DFT results

Compound  Space group  Case  Theory  Result  experiment
L10 FeNi  -  -  WC  near-Fermi-level density of states (DOS, window half-width ≈ 0.2 eV) 0.605 states/eV per atom; average v_F 4.720 10⁵ m/s; spin polarization around the Fermi energy -42.29 %; maximum atom-resolved spin moment 2.589 μ_B  FeNi (alloy, Fm-3m): ordered moment 2.6 μB (for Fe, neutron diffuse scattering)
SrAg2Zn  R3m, no. 160  (11-20) surface, 9.1 Å slab  DFT (LDA)  near-Fermi-level density of states (DOS, window half-width ≈ 0.2 eV) 0.380 states/eV per atom  -
Ba3Ag2Sn2  -  (001) slab, around 8 Å in thickness, indices relative to the ordered structure's axes, outermost Sn exchanged for Si  DFT-HSE06  near-Fermi-level density of states (DOS, window half-width ≈ 0.2 eV) 0.472 states/eV per atom  -
Sc2TaNbGe2  P-4m2, no. 115  -  DFT-HSE06  near-Fermi-level density of states (DOS, window half-width ≈ 0.2 eV) 0.783 states/eV per atom  -
LaY5Sb6  C2/m, no. 12  (010) surface, 13.1 Å slab  DFT-HSE06  near-Fermi-level density of states (DOS, window half-width ≈ 0.2 eV) 0.158 states/eV per atom  -
TiAuAl  I4mm, no. 107  -  DFT-HSE06  near-Fermi-level density of states (DOS, window half-width ≈ 0.2 eV) 0.412 states/eV per atom; average v_F 5.286 10⁵ m/s  -
Hf3Au5  P4/mmm  -  DFT-r2SCAN  near-Fermi-level density of states (DOS, window half-width ≈ 0.2 eV) 0.489 states/eV per atom  -
VW8  I4/mmm  (100) surface, 4.7 Å film  DFT-HSE06  near-Fermi-level density of states (DOS, window half-width ≈ 0.2 eV) 0.599 states/eV per atom  -
TiPdNiGa  F-43m, no. 216  -  vdW-DF-cx  near-Fermi-level density of states (DOS, window half-width ≈ 0.2 eV) 0.847 states/eV per atom; average v_F 2.802 10⁵ m/s  -
TiRhCoZn  F-43m, no. 216  (110) surface, 4.2 Å slab  DFT-HSE06  near-Fermi-level density of states (DOS, window half-width ≈ 0.2 eV) 0.501 states/eV per atom  -
TaCu  P4/nmm, no. 129  (110) surface, 7.9 Å slab  r2SCAN+SOC  near-Fermi-level density of states (DOS, window half-width ≈ 0.2 eV) 0.821 states/eV per atom  -
RuNi8  I4/mmm, no. 139  (110) surface, 10.5 Å slab  DFT-r2SCAN  near-Fermi-level density of states (DOS, window half-width ≈ 0.2 eV) 1.032 states/eV per atom; spin polarization around the Fermi energy -58.24 %; maximum atom-resolved spin moment 1.516 μ_B  -